We ran r²SCAN on In2GaAl3As6 [P31m] and found that its lowest optical phonon at the zone centre (negative if imaginary) is 60.65 cm⁻¹. When TlCuS [P4/nmm] is calculated with r2SCAN+rVV10 (remark: doubtful), the lowest optical phonon at the zone centre (negative if imaginary) is 34.05 cm⁻¹. We ran PET-MAD-S 1.6+D3(BJ) (machine-learned potential) on CsSnGaF6 [P1] (-3.6% uniaxial strain along [001]) (remark: doubtful: this method may have relaxed the cell to another structure than the given one) and found that its lowest optical phonon at the zone centre (negative if imaginary) is 37.93 cm⁻¹. When SrCo2Sn2 [I4/mmm] is calculated with HSE, the lowest optical phonon at the zone centre (negative if imaginary) is 104.5 cm⁻¹. When Ag2HgGeTe4 [I-42m] is calculated with LDA, the lowest optical phonon at the zone centre (negative if imaginary) is 24.73 cm⁻¹. We ran HSE on GeSi5C2 [Amm2] (3 GPa) and found that its lowest optical phonon at the zone centre (negative if imaginary) is 81.85 cm⁻¹. We ran LDA on LaYO2 [R-3m] and found that its lowest optical phonon at the zone centre (negative if imaginary) is 96.41 cm⁻¹. We ran r²SCAN on MoRh2 [Cmcm] and found that its lowest optical phonon at the zone centre (negative if imaginary) is 113.8 cm⁻¹. When Ti2PdCu [P4/mmm] is calculated with GGA-PBEsol, the lowest optical phonon at the zone centre (negative if imaginary) is 114.1 cm⁻¹. We ran HISS on FeGa2Al6 [P-62m] and found that its lowest optical phonon at the zone centre (negative if imaginary) is 82.74 cm⁻¹. We ran PET-OMAD-S (machine-learned potential) on BaCu2As2 [P4/nmm] (+3.6% shear, axes [001] and [100]) and found that its lowest optical phonon at the zone centre (negative if imaginary) is 41.44 cm⁻¹. When TaMo2N3 [Amm2] is calculated with PET-OMAD-S (machine-learned potential), the lowest optical phonon at the zone centre (negative if imaginary) is 133.8 cm⁻¹. We ran rVV10 on In4Se3S [R3m] (ε_[11-20] = -1%, uniaxial) and found that its lowest optical phonon at the zone centre (negative if imaginary) is 19.07 cm⁻¹. When At2Br [C2] is calculated with LDA, the lowest optical phonon at the zone centre (negative if imaginary) is 18.02 cm⁻¹. When SrAl2O4 [Pnma] is calculated with GGA-PBEsol, the lowest optical phonon at the zone centre (negative if imaginary) is 103.2 cm⁻¹, the mean electronic relative permittivity is 3.691 and the long-wavelength refractive index (mean over directions) is 1.921. Experiment gives SrAl2O4 (P21) a refractive index of 1.663 (at 589 nm, greatest principal value). When ZrPd [P4/nmm] (at the lattice parameters of TaPd) is calculated with GGA-PBEsol, the lowest optical phonon at the zone centre (negative if imaginary) is 141.5 cm⁻¹. When In3AlP3As [Amm2] is calculated with GGA-PBEsol, the lowest optical phonon at the zone centre (negative if imaginary) is 49.21 cm⁻¹, the mean lattice thermal conductivity at 300 K is 24.57 W/(m K) and the mean lattice thermal conductivity at 300 K with a single isotope of each element is 24.65 W/(m K). We ran GGA-PBEsol on Cu2Ag3 [C2/m] and found that its lowest optical phonon at the zone centre (negative if imaginary) is 99.81 cm⁻¹. We ran r2SCAN+D3(BJ)-ATM on γ-dicalcium silicate [Pnma] and found that its lowest optical phonon at the zone centre (negative if imaginary) is 74.47 cm⁻¹, its mean electronic relative permittivity is 2.829 and its long-wavelength refractive index (mean over directions) is 1.682. When it is measured, the refractive index is 1.654 (powder, at 589 nm, greatest principal value, petrographic microscope). When BaSrO4 [Cmmm] is calculated with BEEF-vdW, the lowest optical phonon at the zone centre (negative if imaginary) is -129.8 cm⁻¹. We ran GFN1-xTB (tight binding) on SnSi2Ge2 [Cm] and found that its lowest optical phonon at the zone centre (negative if imaginary) is 43.33 cm⁻¹. When K2Li2ThO4 [C2/m] ((001) plane strained biaxially by -2.25%) is calculated with GGA-PBEsol, the lowest optical phonon at the zone centre (negative if imaginary) is 91.51 cm⁻¹, the mean electronic relative permittivity is 3.275 and the long-wavelength refractive index (mean over directions) is 1.810. We ran BEEF-vdW on Ca4CdAs [P4/mmm] and found that its lowest optical phonon at the zone centre (negative if imaginary) is 51.88 cm⁻¹. We ran SevenNet-l3i5 (machine-learned potential) on FeNi2HgN [P4/mmm] and found that its lowest optical phonon at the zone centre (negative if imaginary) is 79.53 cm⁻¹.